{"compound": "InAl2B2N5", "space_group": "Imm2, no. 44", "method": "r²SCAN", "remark": "without LO-TO splitting", "highest phonon wavenumber at q = 0 (without LO–TO splitting) [cm^-1]": 947}
{"compound": "CaLuS2", "space_group": "P4/mmm, no. 123", "system": "on the lattice of CaLaS2", "method": "LAK", "electronic density of states near the Fermi level (within about 0.2 eV) [states/eV per atom]": 0.344, "avg. Fermi velocity v_F [10⁵ m/s]": 6.801}
{"compound": "ordered Zn0.5Hg0.5S", "space_group": "Pmn21, no. 31", "system": "+0.75% biaxial strain in the (001) plane", "method": "HSE06", "calculated minimum direct band gap [eV]": 1.510}
{"compound": "Ti2TaW5", "space_group": "C2/m", "system": "+4.5% biaxial strain in the (001) plane", "method": "HSE06", "lowest Γ-point phonon frequency excluding acoustic modes (imaginary reported as negative) [cm^-1]": 109.8}
{"compound": "Cu4MnSe4", "space_group": "I-42m, no. 121", "system": "at 16 GPa", "method": "HSE06", "magnetization M [μB/atom]": 0.4}
{"compound": "BSF", "space_group": "P21/m", "method": "rev-vdW-DF2", "formation energy from the elements [eV per atom]": -1.5}
{"compound": "α-SrSiO3", "system": "-0.8% biaxial strain in the (100) plane", "method": "PBEsol", "strain energy [meV per atom]": 0.935, "mean biaxial stress (tension positive) [GPa]": -1.280}
{"compound": "LaPd2Al", "space_group": "R-3m", "method": "HSE06", "calculated E_g [eV]": 0.0}
{"compound": "RbTcF6", "space_group": "Fm-3m", "system": "+2% biaxial strain in the (110) plane", "method": "HSE06", "remark": "doubtful", "calculated E_g [eV]": 2.1}
{"compound": "Cd2SeTe", "space_group": "P-4m2", "system": "-1.5% uniaxial strain along [001]", "method": "Stillinger-Weber (force field)", "strain energy [meV per atom]": 1.079, "uniaxial stress (tension positive) [GPa]": -0.757}
{"compound": "Ba2LaRuO6", "space_group": "R-3", "system": "-0.75% biaxial strain in the (0001) plane", "method": "HLE17", "remark": "not the ground state", "magnetization M [μB/atom]": 0.3}
{"compound": "In2GaAuO6", "space_group": "P-1, no. 2", "method": "MACE-MPA-0 (machine-learned potential)", "formation energy from the elements [eV per atom]": -1.4}
{"compound": "Y3ScIr4", "space_group": "P4/mmm, no. 123", "method": "PET-OMat-S (machine-learned potential)", "lowest Γ-point phonon frequency excluding acoustic modes (imaginary reported as negative) [cm^-1]": 52.48}
{"compound": "IrPtSn4", "space_group": "P4/mmm, no. 123", "system": "+1.6% biaxial strain in the (001) plane", "method": "LDA", "mean biaxial stress (tension positive) [GPa]": 2.625}
{"compound": "LiZrPdAl", "space_group": "F-43m, no. 216", "method": "r²SCAN", "hole effective mass (harmonic mean over directions) [mₑ]": 0.765}
{"compound": "β-TeO3", "system": "at 8 GPa", "method": "LDA", "calculated E_g [eV]": 1.7, "observed": "TeO3 (R-3c) at ambient pressure: band gap 3.1 eV (reanalysis of a published diffuse reflectance spectrum)"}
{"compound": "YScO2", "space_group": "R-3m, no. 166", "system": "at 12 GPa", "method": "PBEsol", "remark": "without LO-TO splitting", "highest phonon wavenumber at q = 0 (without LO–TO splitting) [cm^-1]": 695}
{"compound": "SrBi2O6", "space_group": "P-31m", "method": "PET-OMAD-S (machine-learned potential)", "Voigt–Reuss–Hill shear modulus [GPa]": 35.44, "aggregate Young's modulus Y (VRH) [GPa]": 92.27, "single-crystal elastic constant C11 [GPa]": 167.4, "single-crystal elastic constant C12 [GPa]": 86.57, "single-crystal elastic constant C13 [GPa]": 46.07, "single-crystal elastic constant C33 [GPa]": 78.69}
{"compound": "hexagonal-diamond Ge", "space_group": "P63/mmc", "method": "WC", "calculated E_g [eV]": 0.0}
{"compound": "CuAgGeS2Te", "space_group": "P1, no. 1", "method": "PBEsol", "volume per atom [Å³ per atom]": 22}
{"compound": "rhombohedral Bi", "space_group": "R-3m", "system": "+0.8% biaxial strain in the (11-20) plane", "method": "LDA", "remark": "without LO-TO splitting", "highest phonon wavenumber at q = 0 (without LO–TO splitting) [cm^-1]": 99, "observed": "unstrained Bi (rhombohedral, R-3m): highest zone-centre phonon 90 cm⁻¹ (single crystal, 300 K, Raman scattering)"}
{"compound": "PdC2", "space_group": "Pa-3, no. 205", "method": "LDA", "electronic density of states near the Fermi level (within about 0.4 eV) [states/eV per atom]": 0.318}
{"compound": "ordered Rb2Sr2As0.5P0.5Bi", "space_group": "I4mm, no. 107", "method": "r²SCAN+SOC", "volume per atom [Å³ per atom]": 43}
{"compound": "ordered Cd0.5Hg0.5InF5", "space_group": "P-1, no. 2", "system": "on the lattice of ZnHgIn2F10", "method": "PBEsol", "calculated minimum direct band gap [eV]": 2.257}
{"compound": "Hg3ZnSe4", "space_group": "R3m", "system": "+2% biaxial strain in the (11-20) plane", "method": "SG4", "remark": "without LO-TO splitting", "highest phonon wavenumber at q = 0 (without LO–TO splitting) [cm^-1]": 205}
{"compound": "SrZrPd2", "space_group": "P4/mmm, no. 123", "method": "PBEsol", "bulk modulus B_0 [GPa]": 80}
{"compound": "Ni2Ga2Sn", "space_group": "P-3m1", "method": "HSE06", "bulk modulus B_0 [GPa]": 124}
{"compound": "CuAsTe", "space_group": "P-3m1, no. 164", "method": "HSE06", "bulk modulus B_0 [GPa]": 59}
{"compound": "Si2CSn", "space_group": "Fmm2, no. 42", "system": "+2.4% biaxial strain in the (001) plane", "method": "r²SCAN", "distance from silicon to the furthest atom in its first coordination sphere [Å]": 1.934, "strain along the (001) plane normal [%]": -1.488}
{"compound": "La4Ga2N", "space_group": "I4/mmm, no. 139", "method": "LDA", "formation energy from the elements [eV per atom]": -0.7}
{"compound": "KRbPdO2", "space_group": "C2/m, no. 12", "method": "TM", "formation energy from the elements [eV per atom]": -1.1}
{"compound": "Y3HfO", "space_group": "Pm-3m, no. 221", "method": "SevenNet-l3i5 (machine-learned potential)", "Voigt–Reuss–Hill shear modulus [GPa]": 26.83, "aggregate Young's modulus Y (VRH) [GPa]": 73.12, "single-crystal elastic constant C11 [GPa]": 115.5, "single-crystal elastic constant C12 [GPa]": 75.29, "single-crystal elastic constant C44 [GPa]": 32.53, "Poisson's ratio (Voigt–Reuss–Hill average)": 0.363}